Computed values

Within r2SCAN+rVV10, NaCu₂ScSi₂Se₆ (#5) is found to have a volume of 23.7 Å³/atom.

Within r2SCAN+rVV10, MgBeSi₂N₄ (#7) is found to have a volume of 9.4 Å³/atom.

Within r2SCAN, RbHf₆N₇ (#156) is found to have a volume of 12.8 Å³/atom.

Mn₅Ga₁₂ (#38) was studied in r2SCAN, where its volume equals 16.2 Å³/atom.

Ti₃MoN₄ (#139) was studied in r2SCAN, where its volume equals 9.6 Å³/atom.

KNaSi₄O₉ (#146) was studied in r2SCAN, where its volume equals 15.2 Å³/atom.

Ni₂SbTe (#164) was studied in r2SCAN, where its volume equals 17.7 Å³/atom.

In experiments on CaAu2Ge2 (I4/mmm), the volume is 20.08 Å³/atom (diffraction). Within r2SCAN, CaAu2Ge2 (I4/mmm) is found to have a volume of 20.4 Å³/atom.

Sm₂Pt₂O₇ pyrochlore was studied in r2SCAN, where its volume equals 12.6 Å³/atom.

AgMg₃GaTe₅ (#21) was studied in r2SCAN+rVV10, where its volume equals 32.1 Å³/atom.

K₂Sc₉Te₁₀ (#164) was studied in r2SCAN+rVV10, where its volume equals 28.3 Å³/atom.

Within r2SCAN, CuTi₈Sn₇F₄₈ (#123) is found to have a volume of 18.8 Å³/atom.

Within r2SCAN, Ag₂Ir₂O₇ (#227) is found to have a volume of 11.6 Å³/atom.

Within r2SCAN+U, CuMn₂AlO₆ (#73) is found to have a volume of 9.8 Å³/atom.

Y₁₁W₁₂SbO₄₈ (#8) was studied in r2SCAN+U, where its volume equals 13.1 Å³/atom.

Within r2SCAN, Ga7Se10 (R32) is found to have a volume of 25.9 Å³/atom.

Co₁₀Te₃ (#194) was studied in r2SCAN, where its volume equals 15.6 Å³/atom.

Os₂TaAl (#225) was studied in r2SCAN+rVV10, where its volume equals 14.7 Å³/atom.

Co₂Au₃Al₃ (#123) was studied in r2SCAN, where its volume equals 14.1 Å³/atom.

Within r2SCAN, Mo₃(P₂O₇)₂ (#2) is found to have a volume of 12.9 Å³/atom.

Within r2SCAN+rVV10, Y₃InSe₆ (#36) is found to have a volume of 26.6 Å³/atom.

TiSiSe (P4/nmm) was studied in r2SCAN, where its volume equals 17.2 Å³/atom.

NaCaZnSiC₆ (#156) was studied in r2SCAN, where its volume equals 13.8 Å³/atom.

Mg₁₅V₂O₁₈ (#5) was studied in r2SCAN+U, where its volume equals 9.5 Å³/atom.

Within r2SCAN, Pt₂B (#58) is found to have a volume of 13.1 Å³/atom.

In the lab, NbSn2 (Fddd) shows a volume of 22.12 Å³/atom (diffraction). NbSn2 (I4/mcm) was studied in r2SCAN, where its volume equals 22.5 Å³/atom.

Cd₅Al₄S₁₁ (#5) was studied in r2SCAN+rVV10, where its volume equals 23.0 Å³/atom.

Zn₂Ga₄Cr₃Te₁₂ (#12) was studied in r2SCAN+rVV10, where its volume equals 29.1 Å³/atom.

Within r2SCAN, TlZnB₅O₁₀ (#72) is found to have a volume of 10.1 Å³/atom.

Within r2SCAN, ZrSiO (#63) is found to have a volume of 14.4 Å³/atom.

Within r2SCAN, Pd2PtB (Pnma) is found to have a volume of 12.9 Å³/atom.

Li2BeSi2Te2Se4 (Fdd2) was studied in r2SCANh, where its volume equals 24.4 Å³/atom.